{"compound": "monoclinic TiSi₂O₆", "space_group": "C2", "method": "SevenNet-0 (machine-learned potential)", "mean atomic volume [Å^3/atom]": 15.9}
{"compound": "AlSb", "system": "-1% [111] uniaxial strain", "method": "DFT (LDA)", "mean atomic volume [Å^3/atom]": 28.3, "experiment": "unstrained AlSb (F-43m): volume = 28.86 Å³/atom (diffraction)"}
{"compound": "orthorhombic CoNi₂Si₆", "space_group": "Immm", "system": "+1% [010] uniaxial strain", "method": "DFT-PBEsol", "mean atomic volume [Å^3/atom]": 12.7}
{"compound": "Hf3CN2", "space_group": "P2/m", "method": "DFT-PBEsol", "mean atomic volume [Å^3/atom]": 11.6}
{"compound": "InGa5N6", "space_group": "Cm", "system": "+1% uniaxial strain along [100]", "method": "GFN1-xTB (tight binding)", "mean atomic volume [Å^3/atom]": 13.6}
{"compound": "Ga4As3Bi", "space_group": "Pmm2", "system": "+0.75% biaxial strain in the (001) plane", "method": "DFT-PBEsol", "mean atomic volume [Å^3/atom]": 24.9}
{"compound": "trigonal Ca₃Fe₂Ge₄O₁₄", "space_group": "P321", "method": "PBE+U", "mean atomic volume [Å^3/atom]": 12.7}
{"compound": "tetragonal Ir₂Pt₂AlAs", "space_group": "P4mm", "method": "PET-MAD-S 1.6 (machine-learned potential)", "mean atomic volume [Å^3/atom]": 15.6}